AsCHf2 (#194) by HISS -> volume 15.7 Å³/atom
BiCa4IS2 (#139) by DFT (PBEsol) -> volume 27.8 Å³/atom
Ba2TaSnO6 (P4/mmm), at 16 GPa by DFT (r2SCAN) -> volume 13.0 Å³/atom
SSe3WZr (#156) by rev-vdW-DF2 -> volume 22.2 Å³/atom
CaF2-type Al2Pt, -2.4% strain applied along the [001] axis by OFR2 -> volume 16.9 Å³/atom; vs measured: unstrained Al2Pt (Fm-3m): volume 17.20 Å³/atom (diffraction)
CGe3PbSi3 (#25), (100)-plane biaxial strain: +2.4% by hybrid DFT (HSE06) -> volume 21.0 Å³/atom
CdPbS4Sn2 (#10) by MACE-MPA-0 (machine-learned potential) -> volume 24.4 Å³/atom
GaNi2Y2 (#71) by OFR2 -> volume 17.9 Å³/atom
CaF6Sn (#12) by mBEEF -> volume 19.1 Å³/atom
AlTa (#194) by EAM (force field) (remark: doubtful: it relaxed to a cell whose proportions differ from the given one's by over 8%) -> volume 17.6 Å³/atom
ordered AlP0.8Sb0.2 (#119) by N12 -> volume 21.3 Å³/atom
Cd3SSe3TeZn2 (#8), -1% strain applied along the [010] axis by DFT (r2SCAN) -> volume 26.5 Å³/atom
In3GaAs3Sb (R3m) by hybrid DFT (HSE06) -> volume 28.6 Å³/atom
CHf2N3Nb2 (#47) by DFT (r2SCAN) -> volume 11.4 Å³/atom
CsNO3 (#155) by SevenNet-0 (machine-learned potential) -> volume 23.7 Å³/atom; vs measured: CsNO3 (P31): volume 18.00 Å³/atom (diffraction)
AgInSe2 (R-3m), +1.5% biaxial strain in the (11-20) plane by DFT (r2SCAN) -> volume 23.0 Å³/atom; vs measured: unstrained AgInSe2 (I-42d): volume 27.27 Å³/atom (diffraction)
AgCo4Nb (#216) by DFT-LDA -> volume 11.8 Å³/atom
Zr2NbMoN4 (Pmm2) by PET-OMat-S (machine-learned potential) -> volume 11.3 Å³/atom
Li2Ca2BrCl5 (P1) by AM05 -> volume 23.7 Å³/atom
stannite Cu2Se4SnZn, -0.8% strain applied along the [110] axis by HISS -> volume 23.0 Å³/atom; vs measured: unstrained Cu2Se4SnZn (I-42m): volume 22.93 Å³/atom (diffraction)
AuBiO2 (#11) by AM05 -> volume 17.3 Å³/atom
KNaO4Os (#82) by hybrid DFT (HSE06) -> volume 20.1 Å³/atom
ordered Hg0.5Zn0.5S (#8) by PET-OMat-S (machine-learned potential) -> volume 23.3 Å³/atom
Al2Cs2P2S (#12) by HSE12s+SOC -> volume 27.9 Å³/atom
WMoSi4C6 (P3m1) by DFT (r2SCAN) -> volume 11.2 Å³/atom
ClF6Rb (#166) by TM -> volume 14.9 Å³/atom
GeSi2 (#156), +1.2% strain applied along the [0001] axis by MS1 -> volume 21.1 Å³/atom
CdHgMgTe4Zn (#8), (010)-plane biaxial strain: -3% by SevenNet-l3i5 (machine-learned potential) -> volume 33.5 Å³/atom
BaCaSn2Zn2 (#164) by DFT-LDA -> volume 25.2 Å³/atom
cubic antiperovskite BrK3O by DFT (PBEsol) -> volume 27.7 Å³/atom
Ag2In2La (#69) by hybrid DFT (HSE06) -> volume 24.9 Å³/atom
AgLi3Te (#176) by SOGGA -> volume 21.3 Å³/atom